With DFT (PBE), we obtain for ReHoB2 (Pnma, No. 62) a V/N of 12.6 Å3/atom.
With hybrid DFT (HSE06), we obtain for Ta2SrO6 (P4/mmm, No. 123) a bandgap calculated with the HSE06 hybrid functional of 3.63 eV. When Ta2SrO6 (Pnma) is measured, the band gap is 4.4 eV (powder, diffuse-reflection absorption spectroscopy).
With DFT (PBE), we obtain for AuPdKCs2 (P63/mmc, No. 194) an enthalpy of formation of -0.06 eV atom⁻¹.
Calculations on LiB6S3 (C2/m, No. 12) with DFT (PBE) yield a K_0 of 103 GPa.
Calculations on BiAgS2 (Pnnm, No. 58) with r2SCAN+D4 yield a density of 6.76 g/cm3 and a decomposition energy ΔE_d (compound minus competing phases) of 37 meV atom⁻¹. In experiments on BiAgS2 (matildite, P-3m1), the density is 7.07 g/cm³.
With r2SCAN+rVV10, we obtain for Mg(SO3F)2·2H2O (P-1, No. 2) a density of 2.36 g/cm3, a decomposition energy ΔE_d (compound minus competing phases) of 24 meV atom⁻¹ and an energy of cohesion of 4.14 eV atom⁻¹.
Calculations on CrCo2AgS4 (C2/m, No. 12) with DFT (r2SCAN) yield a net magnetization of 0.00 μ_B/atom.
Calculations on CrLi2H7 (Imm2, No. 44) with DFT (r2SCAN) yield a density of 1.78 g/cm3, a decomposition energy ΔE_d (compound minus competing phases) of 105 meV atom⁻¹ and an energy of cohesion of 2.41 eV atom⁻¹.
With hybrid DFT (HSE06), we obtain for TlAsTeO6 (Imma, No. 74) a calculated VBM–CBM gap of 2.22 eV.
With DFT (r2SCAN), we obtain for V3Cr2TlS8 (Cm, No. 8) a density of 4.64 g/cm3.
With derived from the RPA on formation and cohesion (on PBEsol's orbitals), we obtain for rock-salt ScP a compound formation energy per phosphorus atom in the random phase approximation of -3.22 eV.
Calculations on CaPtC2N2 (C2/m, No. 12) with DFT (r2SCAN) yield a net magnetization of 0.00 μ_B/atom.
Calculations on InIr3Ba2 (R-3m, No. 166) with DFT (r2SCAN) yield a net magnetization of 0.00 μ_B/atom.
With DFT (r2SCAN), we obtain for FeTe (Amm2) a net magnetization of 0.00 μ_B/atom.
With DFT (PBE), we obtain for Al10Ho3 (Immm, No. 71) (remark: 4f levels left out) a calculated VBM–CBM gap of 0.00 eV.
Calculations on Mg2CaTeO6 (P-1, No. 2) with hybrid DFT (HSE06) yield a calculated direct band gap of 4.79 eV.